DFT results

[r²SCAN+D3(BJ)] HfTiS3Se in Pm, +0.5% equibiaxial strain in (100): volume = 21.5 Å³/atom
[PET-OMat-S+D3(BJ) (machine-learned potential)] gallium oxide (Ga2O3) in Pnma: volume = 11.8 Å³/atom; vs lab value: Ga2O3 (C2/m): volume = 10.44 Å³/atom (273 K, diffraction)